Simulation summary

magnesium telluride in P6₄22, neutral Mg monovacancy, 24-site supercell
functional: LDA
maximum local spin moment: 0.001 Bohr magnetons

PtSnS₂Se₂ in P2/m
functional: MACE-MPA-0+D3(BJ) (machine-learned potential)
ΔHf: -0.5 eV/atom

(010) zirconium diphosphide surface in Pnma, film 5.3 angstroms in thickness
functional: PBE
remark: doubtful: the gap is so narrow that the bands may be crossed or inverted
calculated lowest direct bandgap: 0.322 eV

bismuth telluroiodide in P3m1
functional: PBE+D3(BJ)
average volume per atom: 37 Å³ per atom

ordered Sn₀.₁₂₅Si₀.₃₇₅Ge₀.₅ in P4̄3m
functional: LDA
theoretical density: 4.565 g cm⁻³
mean NN distance: 2.427 Å
lattice parameter a: 5.641 Å
average distance from Si to its 4 nearest neighbors: 2.409 Å
average distance from Sn to its 4 nearest neighbors: 2.550 Å

PtCu3 in Pm-3m
functional: PBE
calculated energy gap: 0.0 eV
experimental value: band gap 0 eV (ordered L1_2, metallic, no gap)

AlW₃C₂ in P6₃/mmc
functional: PBEsol
electronic density of states near the Fermi level (within about 0.4 eV): 0.627 states/eV per atom

HfTiCN in R3m, O dopant on a N site, dopant: O, 14.3%
functional: r2SCAN
electronic density of states near the Fermi level (within about 0.4 eV): 0.292 states/eV per atom

indium antimonide
functional: TPSS
remark: doubtful: it includes the strain energy of another functional's geometry
ΔHf: -0.1 eV/atom
experimental value: formation enthalpy -30.5 kJ/mol

(110) hafnium silicate surface in F4̄3m, film 8.7 angstroms in thickness
functional: PBEsol
calculated lowest direct bandgap: 0.869 eV

ZrGeSi₂N₄O₂ in P1
functional: PBE
average volume per atom: 14 Å³ per atom

Zn₃Be₂S₄Se in R3m, neutral S monovacancy (site 4 of 4), pure-element reservoirs, 40-atom supercell
functional: PBEsol+D3(BJ)
remark: doubtful: it includes the strain energy of another functional's geometry
ΔEf: 4.2 eV